According to OFR2, Mo5Cr (space group C2/m) (-0.5% uniaxial strain along [010]) has a density of states within about 0.2 eV of the Fermi level of 0.623 states/eV per atom.
At the PET-OMat-S+D3(BJ) (machine-learned potential) level, CdSe (space group R-3m) shows an elastic constant C44 of 9.62 GPa and a Poisson's ratio (Hill average) of 0.295. As measured, CdSe (P63mc) has a Poisson's ratio of 0.38 (polycrystal, 295 K, from pulse-echo speeds of sound).
At the MACE-MPA-0 (machine-learned potential) level, FeCo2B (space group Pnma) ((100) biaxial strain, ε = -1%) shows a volume of 9.5 Å³/atom.
According to PBEsol+SOC, Fe10SnSi (space group C2/m) has a theoretical band gap of 0.00 eV.
At the r²SCAN+rVV10 level, Sb2AuTe4 (space group P3m1) shows a density of 7.207 g/cm³, a mean distance to the nearest neighbour of 2.863 Å, a lattice constant a of 4.073 Å, a lattice constant c of 15.25 Å and a mean distance from the Au site to its 4 nearest neighbours of 2.722 Å.
At the HSE12 level, WCo4Rh4 (space group Cm) ((100) biaxial strain, ε = +1%) shows a density of states within about 0.2 eV of the Fermi level of 0.369 states/eV per atom, a spin polarisation near the Fermi level of -34.97 % and a largest spin moment on one atom of 2.341 μB.
According to PBEsol, LiSc4Ru2 (space group R-3m) has a theoretical band gap of 0.00 eV.
According to r2SCAN, Pb3ZrTiSnO9 (space group Cm) ((010) biaxial strain, ε = -1.5%) has a theoretical band gap of 3.00 eV.
According to PBEsol, SnS (tin(II) sulfide) (space group P-6m2) has an elastic Debye temperature of 198.8 K. When SnS (orthorhombic, Pnma) is measured, the Debye temperature is 270 K (80 K).
At the MACE-MPA-0 (machine-learned potential) level, BaSrCo4P8 (space group P4/mmm) (P = 12 GPa) shows a volume of 15.4 Å³/atom.
At the PBEsol level, SiO2 (silicon dioxide) (space group Ia-3d) ((111) biaxial strain, ε = +1.5%) shows a volume of 17.6 Å³/atom. Experimentally, unstrained SiO2 (P3221) has a volume of 13.03 Å³/atom (diffraction).
According to PET-OMat-S (machine-learned potential), In3AlNAs3 (space group P3m1) ((0001) biaxial strain, ε = +1.2%) has an energy relative to the unstrained cell of 2.580 meV/atom and a mean in-plane stress, positive in tension of 1.381 GPa.